Computed values

When LaGaO3 (R-3c) at ambient pressure is measured, the volume is 11.91 Å³/atom (diffraction). rhombohedral perovskite lanthanum gallate (5 GPa) was studied in PET-OMat-S (machine-learned potential), where its volume equals 12 Å³/atom. Within MVS, MoNiTi₂ (Fm3̄m, No. 225) (at the lattice parameters of Ti₂MoAl) is found to have a density of states within about 0.2 eV of the Fermi level of 0.557 states/eV per atom, a mean Fermi velocity of 3.212 10⁵ m/s and a largest spin moment on one atom of 0.002 μB.